Calculated properties

At the PBEsol level, orthorhombic CoRhAs [Pnma] shows a formation enthalpy of -0.22 eV per atom. According to vdW-DF-cx, orthorhombic GaSe [Pbca] has a formation enthalpy of -0.46 eV per atom. Measurements on GaSe (P-6m2) find a formation enthalpy of -159 kJ/mol (298 K).